Calculated properties

crystal & space group & case & expt. & theory & volume [Å³ per atom] \\
\hline
SrZn$_{2}$F$_{6}$ & No. 162 & +2% uniaxial strain along [1-100] & - & DFT-PBEsol & 14.1 \\
GaN (gallium(III) nitride) & - & -2.4% uniaxial strain along [1-100] & unstrained GaN (P63mc): volume = 11.52 Å³/atom (diffraction) & SOGGA11 & 11.3 \\
ordered Ta$_{0.5}$Nb$_{0.5}$W$_{0.5}$Mo$_{0.5}$ & No. 216 & - & - & DFT-r2SCAN & 16.7 \\
ScGe2NbO8 & I-4 & - & - & CAM-B3LYP & 10.0 \\
Ag$_{2}$S$_{3}$ & No. 43 & - & - & DFT-PBEsol & 19.7 \\
ordered Hf$_{0.5}$Ti$_{0.5}$O$_{2}$ & No. 11 & - & - & DFT-PBEsol & 18.4 \\
trigonal FeCoTe₂ & P3̄m1 & - & - & DFT-PBEsol & 16.6 \\
Ag$_{2}$PbTe$_{3}$ & No. 44 & - & - & HISS & 34.3 \\
Zn$_{2}$YSnN & No. 123 & - & - & DFT-PBEsol & 17.1 \\
ordered Mg$_{0.5}$Zn$_{0.5}$O & No. 160 & +2.4% biaxial strain in the (10-10) plane & - & DFT (LDA) & 11.8 \\
InAl5As3P3 & P3m1 & - & - & DFT-PBEsol & 22.4 \\
La$_{4}$Mg$_{3}$Ga & No. 166 & at 1 GPa & - & DFT-HSE06 & 29.3 \\
Au3Ag2In & P-6m2 & - & - & DFT-r2SCAN & 18.3 \\
PtTiCu$_{2}$ & No. 65 & - & - & PET-OMat-S (machine-learned potential) & 14.0 \\
AlGaTe3 & Cc & +2% biaxial strain in the (100) plane & - & PET-OMat-S (machine-learned potential) & 34.4 \\
YPd$_{2}$Al & No. 194 & at 6 GPa & - & DFT-PBEsol & 17.4 \\
ordered CaAuAs$_{0.5}$P$_{0.5}$ & No. 12 & - & - & DFT-r2SCAN & 21.6 \\
AlSb (aluminium antimonide) & - & - & volume = 28.86 Å³/atom (diffraction) & PET-MAD-S 1.6 (machine-learned potential) & 29.6 \\
Sc$_{2}$AlSiGe & No. 44 & - & - & DFT-r2SCAN & 18.0 \\
LiCd$_{2}$AlSe$_{4}$ & No. 121 & - & - & DFT-r2SCAN & 26.0 \\
Mg$_{4}$Te$_{5}$O$_{3}$ & No. 146 & - & - & DFT (LDA) & 19.2 \\
La$_{4}$Pd$_{2}$Zn$_{2}$BC & No. 139 & +1.2% uniaxial strain along [100] & - & DFT-r2SCAN & 23.4 \\
V4NiPd & P2/m & - & - & DFT-HSE06 & 12.8 \\
Li2RuZnC6N6 & Fm-3m & - & - & MACE-MPA-0 (machine-learned potential) & 18.5 \\
Rb$_{2}$ZnO$_{2}$ & No. 72 & - & Rb2ZnO2 (P21/c): volume = 21.15 Å³/atom (diffraction) & r²SCANh & 18.7 \\
Co$_{3}$Si & No. 221 & - & - & DFT-r2SCAN & 10.9 \\
YIn4N5 & I-4m2 & - & - & PET-MAD-S 1.6 (machine-learned potential) & 16.1 \\
Al$_{2}$HfN$_{2}$ & No. 12 & - & - & rVV10 & 11.8 \\
ordered Mg$_{0.25}$Zn$_{0.75}$S$_{0.5}$Te$_{0.5}$ & No. 160 & - & - & DFT-PBEsol & 24.4 \\
K2SCl6 & Fm-3m & - & - & DFT (LDA) & 22.6 \\
Tl$_{2}$PdHgI$_{6}$ & No. 12 & - & - & DFT-PBEsol & 37.0 \\
Ru2Cu2Zn3Cd & Fmmm & -1% biaxial strain in the (001) plane & - & DFT-PBEsol & 13.4 \\